Calculated properties

crystal  space group  system  theory  remark  result  measured
Al2GaZn2  P-3m1, trigonal  -  HSE  -  formation energy 0.17 eV/atom  -
Ag2MnS4Sb  I-42m, tetragonal  -  PBEsol+DMFT  -  long-time d-shell moment in the paramagnet (maximum over sites) 4.381 μB; max. instantaneous d moment 4.440 μB  -
ordered Ta0.5Nb0.5V2  F-43m, cubic  -  OFR2  -  average volume per atom 14.8 A^3/atom  -
CuNi2PdSc4  R-3m, rhombohedral  +3% shear strain between [0001] and [1-100]  r²SCAN  -  lowest Γ-point phonon frequency excluding acoustic modes (imaginary reported as negative) 70.47 cm⁻¹  -
FeMg3Mn2Pt6  Cmmm, orthorhombic  -  GGA-PBEsol  not the ground state; doubtful: it relaxed to a cell whose proportions differ from the given one's by over 8%  K0 157 GPa  -
Heusler Co2GaTa  -  -  HSE  -  average volume per atom 13.1 A^3/atom  volume = 12.99 Å³/atom (diffraction)
F6PbPt  R-3, rhombohedral  -  r²SCAN0  -  average volume per atom 16.0 A^3/atom  -
Br5Cs2Mo  P4/mmm, tetragonal  -  r²SCAN  not the ground state  magnetization M 0.38 μB per atom  -